Within PBEsol, Bi2TiAlO6 in R3, rhombohedral is found to have a volume of 11.6 A^3/atom.

When ZnTe (F-43m) is measured, the volume is 28.22 Å³/atom (diffraction). zincblende ZnTe was studied in r2SCAN+D3(BJ), where its volume equals 27.8 A^3/atom.

When unstrained Na2La2Ti3O10 (I4/mmm) is measured, the volume is 12.36 Å³/atom (diffraction). Within PET-OMAD-S (machine-learned potential), Na2La2Ti3O10 in I4/mmm (+3% biaxial strain in the (001) plane) is found to have a volume of 12.8 A^3/atom.

Within PBE, Ba2FeNbO6 in Amm2 (-1.5% biaxial strain in the (001) plane) is found to have a volume of 13.5 A^3/atom.

Ba4CaO5 in I4/mmm, tetragonal (+1.6% (100) biaxial strain) was studied in PBE, where its volume equals 21.3 A^3/atom.

WV2CrN4 in P-3m1 was studied in PBE, where its volume equals 8.9 A^3/atom.

Within r2SCAN, SnGe2Si3N8 in Pm, monoclinic is found to have a volume of 11.9 A^3/atom.

Within PW91, PdNiCu4Ga4 in P4mm, tetragonal is found to have a volume of 13.7 A^3/atom.